Calculated properties

r2SCAN+rVV10 predicts that KMgBO3 (C2/m) has an E_f of -2.60 eV atom⁻¹. As measured, PbO (P4/nmm) has a smallest direct gap of 2.84 eV (300 K, optical absorption). As measured, PbO (phase not stated) has a density of 9.21 g/cm³. HSE gives PbO (R3m) a calculated direct band gap of 1.31 eV, a density ρ of 9.54 g/cc and a signed distance to the hull of all other phases (positive above) of 242 meV/atom. r2SCAN, for the best-conducting or the mean polarisation predicts that MgGe (P4/mmm) has a lowest plasmon energy for the most conductive or the average polarisation of 14.67 eV. r²SCAN gives CaLaH4F (R3m) a calculated E_gap of 1.66 eV. r²SCAN predicts that Ca2PdGe3 (P6/mmm) has a ratio of the two largest principal plasma energies (smaller/larger) of 0.75, a mean interband contribution to Im ε between 800 and 2500 nm of 14.5, a mean absorption cross section per unit volume of a small sphere in water at wavelengths from 700 to 1350 nm of 10.4 μm² per μm³ and a mean absorption cross section per unit volume of a small sphere in water at wavelengths from 400 to 700 nm of 10.5 μm² per μm³. HSE gives NaBaPtH3 (P63/mmc) a calculated E_gap of 1.82 eV. optB86b-vdW gives BeTa2Se2 (P-3m1) a density ρ of 9.51 g/cc, a signed distance to the hull of all other phases (positive above) of 192 meV/atom and a DOS(E_F) of 0.28 per eV per atom. When CdTlSb (Pnma) is measured, the volume is 28.34 Å³/atom (diffraction). r2SCAN+rVV10 gives CdTlSb (P63/mmc) a V/N of 30.0 Å³ per atom.